According to LDA, CuAu-ordered GaAlAs2 (P-4m2) has a calculated smallest direct gap of 1.026 eV.
According to PBE0@PBE, ZnGaAlO4 (Imma) (+4.5% biaxial strain in the (100) plane, other dimensions held) has a calculated smallest direct gap of 4.917 eV.
At the PBEsol level, Zn5HgSTe5 (#8) shows a calculated smallest direct gap of 0.461 eV.
At the HSE06@PBE level, SiCO4 (#4) shows a calculated smallest direct gap of 8.473 eV.
According to PBE+D3(BJ), MgZnCl4 (#10) (in the unit cell of CdZnCl4) has a calculated smallest direct gap of 3.988 eV.
According to PBE0@PBE, InGaN2 (#31) ((001)-plane biaxial strain: +2%, cell clamped out of plane) has a calculated smallest direct gap of 1.748 eV. As measured, In0.5Ga0.5N (alloy, wurtzite, P63mc) has a band gap of 1.75 eV (film, 295 K, optical absorption).
At the HSE06@PBE level, Li4PH (#88) shows a calculated smallest direct gap of 2.357 eV.
At the HSE06@PBE level, an isolated sheet of GaN (gallium nitride) shows a calculated smallest direct gap of 3.725 eV.
At the HSE06 level, In4PAs3 (#115) shows a calculated smallest direct gap of 0.431 eV.
According to PBE0, LiCuIBr (R3m) has a calculated smallest direct gap of 3.601 eV.
At the LDA level, SnBi2Sb2Te7 (#164) (at a pressure of 1 GPa) (remark: doubtful: the gap is so narrow that the bands may be crossed or inverted) shows a calculated smallest direct gap of 0.061 eV.
According to HSE06@PBE, SrLaGaO4 (strontium lanthanum gallate) (#107) ((100)-plane biaxial strain: -1.5%, cell clamped out of plane) has a calculated smallest direct gap of 5.446 eV.